DFT results

| Formula | Symmetry | Case | Method | Result | expt. |
|---|---|---|---|---|---|
| orthorhombic MnNiMgF6 | Pmn2_1 | temperature: 300 | r2SCAN+U | r2SCAN+U BTE 4ph share of heat-carrying phonon scattering at T = 300 K 10.6 %; thermal-conductivity-weighted median phonon mean free path Λ50 at 300 K (Boltzmann transport, r2SCAN with Hubbard U) 19.1 nm | - |
| rhombohedral Ta5Ti3Ca6N14 | R-3m | - | r2SCAN, from the optical spectrum | intraband plasma frequency 4.45 eV | - |
| kyanite-type Al2GeO5 | P-1 | - | r2SCAN | theoretical electronic band gap 4.9 eV | - |
| MgInAlSnSb4 | I-4 | - | HSE06 | theoretical electronic band gap 1.1 eV | - |
| triclinic Mo2LiNaO2Br2F8 | P-1 | - | HSE06 | theoretical direct band gap 2.22 eV | - |
| Cs4Sn2Br3Cl9 | Cmm2 | - | r2SCAN | ρ_calc 3.67 g cm⁻³; energy above the convex hull of competing phases 4 meV atom⁻¹; cohesive energy Ec 3.09 eV atom⁻¹ | - |
| orthorhombic TaHf2ScO8 | Immm | - | PBE0 | theoretical direct band gap 6.02 eV; theoretical SOC-corrected band gap 5.81 eV; ρ_calc 8.06 g cm⁻³; energy above the convex hull of competing phases 36 meV atom⁻¹ | - |
| rhombohedral AlScCO | R-3m | - | HSE06 with spin-orbit coupling where it matters, at 300 K | conduction-band DOS effective mass from HSE06 1.61 m_0 | - |
| monoclinic barium diazenide | C2/c | - | r2SCAN | average volume per atom 19 Å^3/atom | volume = 18.39 Å³/atom (295 K, diffraction) |
| hexagonal Zr3O | P6_322 | - | r2SCAN | ρ_calc 6.71 g cm⁻³; energy above the convex hull of competing phases 7 meV atom⁻¹; density of states at the Fermi level 0.68 per eV per atom | - |
| Cs4Cd2GeSiTe8 | Pca21 | - | r2SCAN+rVV10 | formation energy -0.7 eV atom⁻¹ | - |
| orthorhombic Zn5CdSe3S3 | Pmm2 | carriers: holes | HSE06 with spin-orbit coupling where it matters, averaged at 300 K | average hole effective mass (HSE06) 0.56 m_0 | - |
| monoclinic AcTlO3 | P2_1/m | - | r2SCAN | ρ_calc 8.15 g cm⁻³; energy above the convex hull of competing phases 31 meV atom⁻¹; cohesive energy Ec 5.02 eV atom⁻¹ | - |
| NaBa4Be2Ti2B6O18Cl3 | P42nm | - | PBEsol | magnetic moment 0.0 μB per atom | - |
| cubic RuTiTe | F-43m | temperature: 300, bands: hse06, carriers: holes, doping: 19 | AMSET without the carriers' screening of phonons (r2SCAN's bands fitted to HSE06's, with spin-orbit coupling) | AMSET-predicted Seebeck coefficient α at nh = 10¹⁹ cm⁻³ and T = 300 K 345 μV K⁻¹; AMSET-calculated p-type power factor maximized over carrier concentration at 300 K 22.0 μW/(cm K²); maximum p-type power factor along the best axis at 300 K from AMSET 22.0 μW/(cm K²); p-type power factor anisotropy at 300 K (AMSET, best-axis peak over worst-axis value at the same doping) 1.0; figure of merit zT at 300 K and optimal hole doping, using an assumed value of κl 0.40 | - |
| tetragonal VAuCu2Se4 | P-42c | - | Boltzmann equation in r2SCAN | r2SCAN BTE coherent share of κ_lat at 300 K 3.87 %; mean ratio of phonon line width to phonon frequency at 300 K (DFT-BTE, r2SCAN) 2.36 %; average lattice thermal conductivity at 300 K from the Boltzmann transport equation with r2SCAN 1.93 W/(m·K) | - |